Computed values

monoclinic Mo4S4SeTe3 (Cm) by SevenNet-l3i5+D3(BJ) (machine-learned potential) -> shear modulus (Hill average) 15.42 GPa, Young's modulus (Hill average) 41.87 GPa, Poisson's ratio (Hill average) 0.358
trigonal cadmium zinc telluride (CdZn2Te3) (P3m1) by SevenNet-l3i5 (machine-learned potential) -> shear modulus (Hill average) 16.24 GPa, Young's modulus (Hill average) 42.89 GPa, elastic constant C11 65.52 GPa, elastic constant C12 28.32 GPa, elastic constant C13 24.12 GPa, elastic constant C33 74.24 GPa
hexagonal tantalum niobium nitride (TaNb5N6) (P-6m2) by MACE-MPA-0 (machine-learned potential) -> shear modulus (Hill average) 182.5 GPa, Young's modulus (Hill average) 466.2 GPa, elastic constant C11 603.2 GPa, elastic constant C12 205.0 GPa, elastic constant C13 235.7 GPa, elastic constant C33 576.1 GPa
Cu by GFN1-xTB (tight binding) -> shear modulus (Hill average) 17.83 GPa, Young's modulus (Hill average) 49.42 GPa, elastic constant C11 86.68 GPa, elastic constant C12 64.81 GPa, elastic constant C44 24.75 GPa, Poisson's ratio (Hill average) 0.386 [measured: shear modulus 48 GPa (polycrystal, 293 K), Young's modulus 120 GPa (fcc), C11 171 GPa (single crystal, 298 K), C12 121.4 GPa (fcc), C44 75.7 GPa (single crystal, 298 K), Poisson's ratio 0.35 (298 K)]
rhombohedral iron copper silicide (FeCuSi4) (R-3m) by PET-OMat-S (machine-learned potential) -> shear modulus (Hill average) 38.87 GPa, Young's modulus (Hill average) 106.4 GPa, elastic constant C11 193.6 GPa, elastic constant C12 111.2 GPa, elastic constant C13 111.8 GPa, elastic constant C33 161.4 GPa
rock-salt ZrN by PET-MAD-S 1.6 (machine-learned potential) -> shear modulus (Hill average) 132.2 GPa, Young's modulus (Hill average) 327.6 GPa, elastic constant C11 477.9 GPa, elastic constant C12 75.13 GPa, elastic constant C44 99.06 GPa [measured: shear modulus 159 GPa (NaCl type), Young's modulus 510 GPa (fcc), C11 471 GPa (rock salt), C12 88 GPa (rock salt), C44 138 GPa (rock salt)]
cubic Cr-Hg compound CrHg6 (Fm-3m) by PET-OMat-S (machine-learned potential) -> shear modulus (Hill average) 4.13 GPa, Young's modulus (Hill average) 11.75 GPa, elastic constant C11 29.94 GPa, elastic constant C12 22.27 GPa, elastic constant C44 4.34 GPa
rock-salt SnSe by DFT-PBEsol -> shear modulus (Hill average) 29.61 GPa, Young's modulus (Hill average) 75.39 GPa, elastic constant C11 144.6 GPa, elastic constant C12 10.70 GPa, elastic constant C44 15.91 GPa, Poisson's ratio (Hill average) 0.273 [measured: SnSe (α, Pnma): shear modulus 16 GPa, Young's modulus 39 GPa, Poisson's ratio 0.22]
RbW2O6 (Fm-3m) by PET-OMAD-S (machine-learned potential) -> shear modulus (Hill average) 134.1 GPa, Young's modulus (Hill average) 334.7 GPa, elastic constant C11 514.9 GPa, elastic constant C12 74.87 GPa, elastic constant C44 95.13 GPa, Poisson's ratio (Hill average) 0.248
trigonal hafnium titanium nitride (HfTi2N3) (P-3m1) by PET-MAD-S 1.6 (machine-learned potential) -> shear modulus (Hill average) 147.9 GPa, Young's modulus (Hill average) 368.5 GPa, elastic constant C11 423.9 GPa, elastic constant C12 130.2 GPa, elastic constant C13 166.9 GPa, elastic constant C33 398.9 GPa
GaAl2P3 (P3m1) by PET-OMat-S (machine-learned potential) -> shear modulus (Hill average) 48.32 GPa, Young's modulus (Hill average) 120.6 GPa, elastic constant C11 153.0 GPa, elastic constant C12 47.85 GPa, elastic constant C13 38.61 GPa, elastic constant C33 161.6 GPa
wurtzite AlAs (P63mc), on the lattice of GaAs by DFT-PBE -> shear modulus (Hill average) 38.56 GPa, Young's modulus (Hill average) 96.61 GPa, elastic constant C11 122.0 GPa, elastic constant C12 42.98 GPa, elastic constant C13 29.47 GPa [measured: unstrained AlAs (F-43m): shear modulus 44 GPa, Young's modulus 116 GPa]
Al2PAs (P3m1) by PET-OMat-S (machine-learned potential) -> shear modulus (Hill average) 42.46 GPa, Young's modulus (Hill average) 107.0 GPa, elastic constant C11 136.4 GPa, elastic constant C12 51.67 GPa, elastic constant C13 34.31 GPa, elastic constant C33 153.5 GPa
rhombohedral RbZn2BO3Cl2 (R32) by SevenNet-0 (machine-learned potential) -> shear modulus (Hill average) 10.47 GPa, Young's modulus (Hill average) 27.50 GPa, elastic constant C11 77.53 GPa, elastic constant C12 33.46 GPa, elastic constant C13 15.04 GPa, elastic constant C33 15.93 GPa
WN (P63mc) by CHGNet 0.3.0 (machine-learned potential) -> shear modulus (Hill average) 37.88 GPa, Young's modulus (Hill average) 108.4 GPa, elastic constant C11 306.5 GPa, elastic constant C12 231.1 GPa, elastic constant C13 214.8 GPa, elastic constant C33 461.4 GPa [measured: WN (phase not stated): Young's modulus 390 GPa (single crystal)]
hexagonal zirconium tantalum indium carbide (ZrTaInC) (P-6m2) by PET-OMat-S (machine-learned potential) -> shear modulus (Hill average) 81.93 GPa, Young's modulus (Hill average) 204.7 GPa, elastic constant C11 240.8 GPa, elastic constant C12 73.45 GPa, elastic constant C13 87.90 GPa, elastic constant C33 246.3 GPa
monoclinic Au-Cu-Sn compound Au3CuSn4 (P2/m) by PET-MAD-S 1.6 (machine-learned potential) -> shear modulus (Hill average) 22.17 GPa, Young's modulus (Hill average) 60.96 GPa, Poisson's ratio (Hill average) 0.374, longitudinal speed of sound in a polycrystal 3.213 km/s, transverse speed of sound in a polycrystal 1.439 km/s, elastic Debye temperature 172.8 K
orthorhombic chromium manganese telluride (CrMnTe2) (Pmma), Pmma before structural optimization by MACE-MPA-0 (machine-learned potential) (remark: doubtful: it relaxed to a cell whose proportions differ from the given one's by over 8%) -> shear modulus (Hill average) 21.82 GPa, Young's modulus (Hill average) 56.84 GPa, Poisson's ratio (Hill average) 0.302, longitudinal speed of sound in a polycrystal 3.478 km/s, transverse speed of sound in a polycrystal 1.851 km/s, elastic Debye temperature 214.7 K
half-Heusler TiCoAs (F-43m) by DFT-PBE -> shear modulus (Hill average) 89.21 GPa, Young's modulus (Hill average) 228.4 GPa, elastic constant C11 284.6 GPa, elastic constant C12 117.3 GPa, elastic constant C44 93.11 GPa
trigonal Mg2SSe (P3m1) by PET-OMat-S (machine-learned potential) -> shear modulus (Hill average) 16.39 GPa, Young's modulus (Hill average) 44.25 GPa, elastic constant C11 74.15 GPa, elastic constant C12 42.93 GPa, elastic constant C13 34.23 GPa, elastic constant C33 72.82 GPa
wurtzite AlP (P63mc) by PET-OMAD-S+D3(BJ) (machine-learned potential) -> shear modulus (Hill average) 40.37 GPa, Young's modulus (Hill average) 104.8 GPa, elastic constant C11 145.9 GPa, elastic constant C12 64.81 GPa, elastic constant C13 47.03 GPa, elastic constant C33 165.6 GPa
orthorhombic CdZn3STe3 (Pmm2) by Stillinger-Weber (force field) -> shear modulus (Hill average) 25.70 GPa, Young's modulus (Hill average) 68.23 GPa, Poisson's ratio (Hill average) 0.328, longitudinal speed of sound in a polycrystal 4.269 km/s, transverse speed of sound in a polycrystal 2.162 km/s, elastic Debye temperature 239.6 K
trigonal yttrium aluminum nitride (YAl2N3) (P-3m1) by PET-MAD-S 1.6 (machine-learned potential) -> shear modulus (Hill average) 135.6 GPa, Young's modulus (Hill average) 334.2 GPa, elastic constant C11 404.8 GPa, elastic constant C12 147.8 GPa, elastic constant C13 63.40 GPa, elastic constant C33 511.6 GPa
Sc3Ga2AlN6 (Cm) by PET-OMat-S (machine-learned potential) -> shear modulus (Hill average) 55.33 GPa, Young's modulus (Hill average) 145.2 GPa, Poisson's ratio (Hill average) 0.312, longitudinal speed of sound in a polycrystal 6.938 km/s, transverse speed of sound in a polycrystal 3.623 km/s, elastic Debye temperature 517.9 K